Calculated properties

Formula	Symmetry	Case	Method	Remark	Calculated direct band gap [eV]	measured
Li₂PdBr₆	P-31m, #162	2D form, 3 layers thick	HSE06+D3	-	2.291	-
(100) Cu₂HfS₃ surface	P2₁/m, #11	18.1-Å-thick slab	HSE06	-	1.466	-
Sr5N2S2	C2/m	(110) surface, 13.4 Å film	HSE06	-	1.581	-
(010) GaNbO₄ surface	P2/c, #13	5.6-Å-thick slab	HISS+SOC	doubtful: the cells may differ in a second way, such as a distortion that only some of them made, so their differences needn't come from the stated change	6.232	-
(110) In₂AsSb surface	I-42d, #122	8.9-Å-thick slab	r²SCAN	-	1.086	InAs0.50Sb0.50 (alloy, zinc blende, F-43m): band gap = 0.11 eV (film, 5 K, magneto-infrared transmission)
Rb₂CdF₂Cl₂	I4/mmm, #139	-	HISS	-	6.367	-
H₃CdSI₃	P1, #1	-	HISS	-	3.656	-
(100) PdF₄ surface	Fdd2, #43	6.9-Å-thick slab	HISS	-	2.523	-
Na₃Ba₃PBi₂	P-62m, #189	-	HSE06	-	0.898	-
PbFCl-type BiOBr	-	-	PBEsol+D3(BJ)	-	2.400	smallest direct gap = 3.0 eV (293 K, optical absorption)
(001) Lu₂Te₃ surface	Fddd, #70	18.9-Å-thick slab	SOGGA	-	0.788	-
HfTeH2	R3m	(11-20) surface, 7.1 Å film	LDA	-	0.987	-